Calculated properties

## tetragonal Mg2Y in I4/mmm, #139
revTPSS results
energy of formation: -0.06 eV/atom
observed: Mg2Y (P63/mmc): formation enthalpy = -36.01 kJ/mol (calorimetry)

## cubic Ni3InC in Pm-3m, #221
SevenNet-l3i5 (machine-learned potential) results
energy of formation: -0.08 eV/atom

## orthorhombic NbZr2TiN2 in Amm2, #38
LDA results
remark: doubtful: it includes the strain energy of another functional's geometry
energy of formation: -1.61 eV/atom

## orthorhombic Zr4IrCu in Cmmm, #65
r2SCAN+rVV10 results
energy of formation: -0.42 eV/atom

## rhombohedral Sr3Ca3GeS8 in R-3m, #166
LDA results
remark: doubtful: it includes the strain energy of another functional's geometry
energy of formation: -1.86 eV/atom

## tetragonal ordered PbS0.5Se0.25Te0.25 in I-4m2, #119
AM05 results
energy of formation: -0.44 eV/atom

## cubic ZrRuFeSi in F-43m, #216
AM05 results
energy of formation: -0.65 eV/atom

## LiBeAs in P4/nmm
MS-B86bl results
energy of formation: -0.52 eV/atom

## In3AlN2P2 in Amm2
HSE06 results
energy of formation: -0.13 eV/atom

## Sr2Pt2In in Immm
SCAN results
remark: doubtful: it includes the strain energy of another functional's geometry
energy of formation: -0.96 eV/atom

## tetragonal ordered ZrSe0.25S0.75 in I4mm, #107
optB88-vdW results
remark: doubtful: it includes the strain energy of another functional's geometry
energy of formation: -1.54 eV/atom

## RuW2N3 in Cm
SevenNet-0 (machine-learned potential) results
energy of formation: -0.10 eV/atom

## Sr2Li2AsPO8 in Amm2
MACE-MPA-0 (machine-learned potential) results
energy of formation: -2.49 eV/atom

## rhombohedral ordered Cd0.4Hg0.4Zn0.2Te in R3m, #160
LDA results
energy of formation: -0.26 eV/atom

## tetragonal Y4Rh3Pd in P4/mmm, #123
rMS-RPBEl results
energy of formation: -0.83 eV/atom

## orthorhombic Ti2TaSi3 in Pmmm, #47
MACE-MPA-0 (machine-learned potential) results
energy of formation: -0.39 eV/atom